Computed values

Formula & Space group & Case & Functional & Remark & Result & observed \\
\hline
high quartz (silicon dioxide) & - & -2% biaxial strain in the (0001) plane & PET-MAD-S 1.6 (machine-learned potential) & - & elastic strain energy 4.862 meV atom⁻¹; direction-averaged in-plane stress σ_ip (positive for tension) -2.839 GPa & - \\
In3Li5O4 & P2 & - & vdW-DF-cx & - & average DOS within approximately ±0.4 eV of the Fermi level 0.129 states/eV per atom & - \\
ZrW2MoN4 & P2/m & - & SevenNet-0 (machine-learned potential) & without LO-TO splitting & top zone-centre optical mode 653 cm^-1 & - \\
tetragonal potassium hexabromostannate & P4/mnc & - & MACE-MPA-0 (machine-learned potential) & - & formation enthalpy -1.36 eV per atom & K2SnBr6 (phase not stated): formation enthalpy -1218 kJ/mol (298 K) \\
Fe3NiB4 & Imm2 & - & MACE-MPA-0 (machine-learned potential) & without LO-TO splitting & top zone-centre optical mode 708 cm^-1 & - \\
stannite CZTSe & - & -2.4% biaxial strain in the (110) plane & DFT-PBEsol & - & elastic strain energy 9.376 meV atom⁻¹; direction-averaged in-plane stress σ_ip (positive for tension) -2.718 GPa & - \\
ordered K0.6Na0.4Cl & Immm & -0.5% uniaxial strain along [010] & DFT-PBE & - & elastic strain energy 0.089 meV atom⁻¹; uniaxial stress σ (positive in tension) -0.204 GPa & - \\
Al2S3 & R-3c & +1% biaxial strain in the (0001) plane & SevenNet-l3i5 (machine-learned potential) & without LO-TO splitting & top zone-centre optical mode 402 cm^-1 & - \\
EuIn2Si2 & P4mm & - & WC & - & largest on-site spin moment 6.746 Bohr magnetons & - \\
HfSiO4 & Cmmm & +4.5% shear strain between [010] and [100] & HSE06@PBE & - & theoretical smallest direct gap 3.812 eV & - \\
SrMgTi2O6 & I4mm & - & DFT-PBE & doubtful & electron effective mass m* 0.97 m0 & - \\
10H-ZnS & P63mc & - & DFT-PBE & - & electron effective mass m* 0.17 m0 & ZnS (hexagonal (C6v)): electron mass 0.28 m_e (single crystal) \\
RhCu & P3m1 & - & DFT-r2SCAN & doubtful: it includes the strain energy of another functional's geometry & formation enthalpy 0.06 eV per atom & - \\
Mg3SnO4 & C2/m & - & MACE-MPA-0 (machine-learned potential) & - & formation enthalpy -2.22 eV per atom & - \\
Ta3Nb4N7 & C2/m & at 1.5 GPa & PET-OMAD-S (machine-learned potential) & - & average volume per atom 10.5 Å³ per atom & - \\
ordered Sn0.5Ge0.5S0.25Se1.75 & Cm & - & vdW-DF-cx & - & average volume per atom 24.1 Å³ per atom & - \\
molybdenum ditelluride (MoTe2) & - & two-dimensional crystal & DFT-HSE06 & - & electron affinity χ 3.51 eV & - \\
Sc3In2AlN6 & P3m1 & - & PET-OMAD-S (machine-learned potential) & - & elastic modulus C44 114.2 GPa; Poisson's ratio ν_H in the Hill approximation 0.228; isotropic aggregate V_P 7.806 km/s; polycrystalline transverse sound velocity 4.631 km/s; Debye temperature from elastic constants 683.7 K & - \\
BaCaTi2O6 & P4mm & -3% biaxial strain in the (001) plane & rigid-ion Morse (force field) & doubtful: it relaxed to a cell whose proportions differ from the given one's by over 8% & average volume per atom 11.8 Å³ per atom & - \\
TaNb2WSi4 & R3m & - & PET-OMAD-S (machine-learned potential) & doubtful: it relaxed to a cell whose proportions differ from the given one's by over 8% & lowest Γ-point phonon frequency excluding acoustic modes (imaginary reported as negative) 96.55 cm^-1 & - \\
Ru2SnSeS2 & Pc & +2% biaxial strain in the (010) plane & DFT-PBE & - & a 6.348 Å; cell parameter along the b axis 6.032 Å; cell length c 6.330 Å; density 6.868 g/cm³; mean nearest-neighbor separation 2.393 Å; minimum first-shell coordination distance d_min of Ru 2.271 Å & - \\
indium niobate (InNbO4) & Cmmm & -1% biaxial strain in the (001) plane & DFT (LDA) & - & electron effective mass m* 0.67 m0 & - \\
ordered In0.5Al0.5P0.5Sb0.5 & P-4m2 & on the lattice of InAlAsSb & DFT-r2SCAN & - & theoretical smallest direct gap 0.420 eV & - \\
ordered CdS0.5Se0.5 & R3m & - & PET-OMat-S (machine-learned potential) & - & lowest Γ-point phonon frequency excluding acoustic modes (imaginary reported as negative) 38.01 cm^-1 & - \\
yttrium indium oxide (YInO3) & R32 & - & DFT-PBEsol & - & theoretical smallest direct gap 2.796 eV & - \\
Sr3ZrTiRuO9 & P3m1 & -1.6% uniaxial strain along [0001] & DFT-PBEsol & doubtful: the average over energy may be far from the value at the Fermi level itself, and can even change the other way & average DOS within approximately ±0.4 eV of the Fermi level 0.208 states/eV per atom; degree of spin polarisation around E_F -53.81 % & - \\
GaPSe4 & I-4 & -2.4% biaxial strain in the (001) plane & DFT-PBE & - & average volume per atom 27.2 Å³ per atom & - \\
Be3ZnSe4 & P-43m & - & HSE06+D3(BJ) & - & theoretical E_gap 3.62 eV & - \\
Nb3Ni20B6 & Fm-3m & - & DFT-PBE & - & formation enthalpy -0.35 eV per atom & - \\
zirconium monosulfide (ZrS) & P4/nmm & +1% biaxial strain in the (100) plane & DFT-PBEsol & - & average volume per atom 17.4 Å³ per atom & unstrained ZrS (P4/nmm): volume 19.88 Å³/atom (diffraction) \\
Sr2RuSnO6 & C2/m & +1% uniaxial strain along [001] & DFT-PBE & - & a 9.861 Å; cell parameter along the b axis 5.662 Å; cell length c 5.829 Å; density 6.159 g/cm³; mean nearest-neighbor separation 2.124 Å; minimum first-shell coordination distance d_min of Sn 2.081 Å & - \\
ScCu2AlO4 & P2/m & - & MACE-MPA-0 (machine-learned potential) & - & compression modulus 148 GPa & - \\